When Mo2SSe2Te (P3m1) (lattice parameters set to Sn2SSe2Te values) is calculated with rVV10, the density of states within about 0.2 eV of the Fermi level is 0.624 states/eV per atom, the spin polarisation near the Fermi level is 89.64 % and the largest spin moment on one atom is 1.801 μB. We ran SCAN+rVV10 on beta-vanadium pentoxide ((001) plane strained biaxially by +1.2%) and found that its volume is 11.2 Å³ per atom. Experimentally, unstrained V2O5 (Pmmn) has a volume of 12.65 Å³/atom (diffraction). We ran DFT-HSE06 on Mg2PtCu (P4/mmm) and found that its bulk modulus is 98 GPa. We ran HSE12s on Co2HfGe2 (I4/mmm) and found that its volume is 14.0 Å³ per atom. When L12 Ni3Ge ((111) plane strained biaxially by -4.5%) is calculated with DFT-HSE06 (remark: without LO-TO splitting), the highest zone-center phonon is 368 cm⁻¹. We ran DFT-r2SCAN on Nb2MoAl (P4_2/mmc) and found that its density of states within about 0.2 eV of the Fermi level is 1.041 states/eV per atom. When ZrSe2Br2 (C2/m) (biaxially strained by -3.6% in the (001) plane, cell otherwise fixed) is calculated with HSE06+D3 (remark: without LO-TO splitting), the highest zone-center phonon is 339 cm⁻¹. When Mg5CdTeS2Se3 (Pmm2) is calculated with PBEsol+D3(BJ), the hole mass (harmonic mean over directions) is 0.368 m_e and the energy of mixing from Mg5CdS3Se3 and Mg5CdTe3Se3 in the Pmm2 structure is 21.84 meV/atom. When Ti2AgAl8 (P4/mmm) is calculated with WC, the formation energy is -0.22 eV per atom. When B3Al4P3As4 (R3m) is calculated with PET-OMAD-S (machine-learned potential), the volume is 17.8 Å³ per atom. When In3P2As (Pmm2) is calculated with DFT-PBEsol, the bulk modulus is 63 GPa. When BaPd2Sn (C2/m) is calculated with optB88-vdW, the density of states within about 0.4 eV of the Fermi level is 0.584 states/eV per atom.